Calculated properties

Fe$_2$Co$_2$Ge (01$\bar{1}$5) surface (R$\bar{3}$m) by r2SCAN -> WF 4.72 eV
chromium orthovanadate-III by r2SCAN -> maximum local moment m$_{max}$ 2.34 μB, μ_0M_s 0.00 T, energy of the lowest non-ferromagnetic order relative to the ferromagnetic state -16 meV per magnetic atom [lab value: ordered moment = 2.1 μB (CrVO4 type, for Cr, neutron diffraction)]
hexagonal titanium diboride (10$\bar{1}$2) surface by PBEsol -> surface energy γ 4.12 J m⁻²
rock-salt YN (Fm-3m), no spin by r2SCAN -> formation energy per atom -1.96 eV/atom [lab value: YN (cubic, Fm-3m): formation enthalpy = -299.2 kJ/mol (298 K)]
Sr$_2$CuAl$_7$ (P$\bar{4}$m2), interstitial Cl by r2SCAN -> Cl binding energy (one added atom) 0.78 eV, ΔV$_{rel}$(Cl_i) 32.5 Å3, change in total magnetic moment of the cell on adding one Cl atom 0.00 μB
ZrNi$_4$Sn (331) surface (F$\bar{4}$3m) by r2SCAN -> surface energy γ 1.83 J m⁻²
CuCd$_2$GaTe$_4$ (I$\bar{4}$), neutral Cd-site vacancy by r²SCAN+rVV10 -> net magnetic moment of the vacancy supercell relative to the pristine supercell 0.00 μB
NaCl-type praseodymium phosphide by r²SCAN+rVV10 -> volume 26.2 Å³ per atom [lab value: volume = 25.41 Å³/atom (diffraction)]
Cu$_2$ZnSiTe$_3$S (Cm), neutral S-site vacancy, S-rich limit by r²SCAN+rVV10 -> defect formation enthalpy ΔH$_f$ 2.99 eV
Fe5Co4 (I4/mmm) by r2SCAN -> elastic shear modulus 110 GPa, Young's modulus 279 GPa
LiAgV$_2$O$_4$F$_4$ (P2/c) by HSE06+D3 -> net spin moment 0.00 Bohr magnetons per atom
HfV$_2$O$_6$ (Pbcn) by r²SCAN+U -> calculated direct band gap 0.71 eV
K$_3$SbSe$_3$ (100) surface (P2$_1$3) by band alignment in G0W0 (on r²SCAN's bands) (remark: about 0.7 eV more on a face of like energy) -> E$_{vac}$ − E$_{VBM}$ at the G0W0 level 5.47 eV, EA (G0W0) 1.52 eV, depth of the G₀W₀ valence band maximum below the water oxidation level at pH 7 0.21 eV, limiting driving force for water splitting at pH 7 on the most stable surface (G0W0) 0.21 eV
ScZrNi2Sn2 (R3m) by r²SCAN+rVV10 -> elastic shear modulus 60 GPa, Young's modulus 155 GPa
Fe$_{47}$ZnGe$_{16}$ (I4/mmm) by r2SCAN -> elastic shear modulus 74 GPa, Young's modulus 192 GPa
SrTiGeO$_5$ (P2$_1$/c) by HSE06 -> calculated direct band gap 4.66 eV, calculated band gap with SOC 4.55 eV
HfNi2 (I4/mmm) by r2SCAN -> ρ 11.82 g/cm3, energy above the convex hull of competing phases 124 meV per atom, cohesion energy 5.60 eV/atom, total DOS at the Fermi energy 0.78 per eV per atom
MgZnSeS (P3m1), substitutional Mo on the Zn site by the study of a defect in HSE06 (with r²SCAN's lattice and size correction) -> depth of the defect donor level from the conduction band edge (HSE06 hybrid functional) 0.87 eV, E$_A$ − E$_{VBM}$ of the defect (HSE06) 2.20 eV, HSE06 ionization energy of the deepest defect level, measured from the nearer band edge 0.93 eV
WHg$_7$As$_{16}$ (P1) by r2SCAN -> calculated band gap E$_g$ 0.00 eV
Th$_2$CN (R$\bar{3}$m) by r2SCAN -> γ (most stable face and termination) 0.99 J m⁻², work function Φ for the most stable facet and termination 1.77 eV
rubidium metavanadate (Pbcm) by r²SCAN+rVV10 -> net spin moment 0.00 Bohr magnetons per atom
TmAuGa₂ (Cmcm, No. 63), (110) surface plane, slab: large by learned potential, on a structure that it relaxed and DFT didn't -> E$_{ads}$ of CO (MLIP energy and geometry, no DFT relaxation) -0.55 eV
ordered Hf$_{0.5}$Ti$_{0.5}$N (P4/mmm) by r²SCAN+rVV10 -> elastic shear modulus 185 GPa, Young's modulus 457 GPa
K$_2$NaBP$_2$ (C2/m), start: r²SCAN by G0W0@r²SCAN -> lowest direct QP gap from one-shot GW starting from r2SCAN 3.28 eV, energy of the minimum direct gap above E$_g$ in r²SCAN-based G₀W₀ 0.09 eV
MnPd$_6$Sb (P4/mmm) by r2SCAN -> volume 15.5 Å³ per atom
BaMg2Cl6 (P-31m) by r²SCAN+rVV10 -> elastic shear modulus 13 GPa, Young's modulus 35 GPa
TaRh (Pmma) by r2SCAN -> calculated band gap E$_g$ 0.00 eV [lab value: TaRh (phase not stated): band gap = 0 eV (a metal, no gap)]
LaYO$_2$ (R$\bar{3}$m) by r2SCAN -> volume 20.9 Å³ per atom
GaBF$_4$ (I$\bar{4}$2m) by r²SCAN+rVV10 -> volume 14.8 Å³ per atom
Ti$_6$Zn$_2$N (P$\bar{3}$m1), without spin polarization by r2SCAN -> ρ 5.41 g/cm3, cohesion energy 4.54 eV/atom, total DOS at the Fermi energy 1.142 per eV per atom
Mn7InN2 (Fm-3m), (100) surface by r2SCAN (remark: on the Mn3In side of (100), next to Mn) -> r2SCAN E$_{act}$ for surface dissociation of H$_2$ (gas-phase initial state) 0.17 eV, r²SCAN transition state energy for dissociative chemisorption of H$_2$ 0.17 eV, E$_{ads}$(dissociated H$_2$, adjacent fragments, r2SCAN) -0.92 eV
Sr8MnHf7N16 (C2/m), (010) surface by r2SCAN -> surface energy γ 1.15 J m⁻²